DFT results

revPBE predicts that orthorhombic BiO₄Ta has a static ε_r of 50. In experiments on BiO4Ta (phase not stated), the static permittivity is 43.5 (ceramic, microwave frequency).
r²SCAN+D3 gives 1T-S₂Zr a static ε_r of 30. Experimentally, it has a static permittivity of 34.5 (CdI2 type, in the basal plane, 298 K, infrared reflectance).
optB88-vdW gives CeIn₃ (Pm3̄m, no. 221) a V/N of 26 Å³/atom. As measured, it has a volume of 25.80 Å³/atom (diffraction).
BLYP gives tetragonal InSe₂Tl (I4/mcm, no. 140) a lattice parameter along the a axis of 8.635 Å and a c lattice constant of 7.156 Å. Experiment gives it a = 8.084, c = 6.844 Å (TlSe type, 298 K, X-ray powder diffraction).
G0W0 from HSE06 predicts that rutile F₂Mn (at the r2SCAN+U geometry) has a computed bandgap energy of 7.2 eV. As measured, F2Mn (P42/mnm) has a band gap of 9.0 eV (rutile).
DFT-r2SCAN gives Ir₂Lu (Fd3̄m, no. 227) a V/N of 17 Å³/atom. In experiments on it, the volume is 17.30 Å³/atom (diffraction).
r²SCAN0 gives θ-Fe4Al13 (C2/m) an enthalpy of formation of -0.1 eV atom⁻¹.
LAK predicts that K2Ca(CO3)2 (R-3m) has a V/N of 14 Å³/atom. As measured, it has a volume of 13.80 Å³/atom (diffraction).